DFT results

rock-salt BaSe (Fm-3m), at 4 GPa by PBEsol => Voigt–Reuss–Hill shear modulus 26.12 GPa, Young's modulus E in the Hill approximation 68.15 GPa, elastic tensor component C$_{11}$ 139.1 GPa, elastic tensor component C$_{12}$ 17.55 GPa, elastic tensor component C$_{44}$ 13.63 GPa
half-Heusler PtYSb by PET-OMAD-S (machine-learned potential) => enthalpy of formation -1.23 eV per atom
fcc Pd by PET-OMAD-S (machine-learned potential) => bulk elastic modulus 206 GPa [expt.: bulk modulus = 193 GPa (compressibility)]
rhombohedral CuAl (#166) by WC => density of electronic states g(E) within roughly 0.2 eV on either side of the Fermi level 0.318 states/eV per atom, avg. Fermi velocity v$_{F}$ 9.336 10⁵ m/s
lonsdaleite Si by GW (G₀W₀@PBE) => calculated band gap E$_{g}$ 0.95 eV [expt.: band gap = 1.2 eV (4-layer polytype, optical transmission)]
trigonal HfMoC$_{2}$ (#164), fixed MoVC$_{2}$ cell by PBE => density of electronic states g(E) within roughly 0.2 eV on either side of the Fermi level 0.647 states/eV per atom, avg. Fermi velocity v$_{F}$ 3.216 10⁵ m/s
tetragonal MoRu$_{3}$ (#123), fixed W$_{3}$Mo cell by PBEsol => calculated band gap E$_{g}$ 0.00 eV
WPtGe2 (Fm-3m) by PBEsol => electron-phonon resistivity at 300 K 13.6 μΩ-cm